How well do first-principles methods describe LaVO2(IO3)4·H2O (P21)?

Volume. Calculations give 14.08 Å³/atom with DFT-r2SCAN. Measurements give 14.03 Å³/atom (293 K, diffraction).